Simulation summary

Measurements on BaS3 (P21212) find a volume of 24.16 Å³/atom (diffraction).
Task: estimate the r2SCAN meta-GGA result for tetragonal BaS3 (space group No. 113).
Answer: cell volume per atom 25.2 A^3/atom

Q: What does HSE06 hybrid DFT give for rhombohedral Ti2V(PO4)3 (space group No. 161) (temperature: 300)?
A: The four-phonon scattering fraction for heat-carrying phonons at 300 K (BTE, HSE06) is 10.5 % and the mean free path above which phonons carry half of the heat at 300 K (Boltzmann transport, HSE06) is 60.4 nm.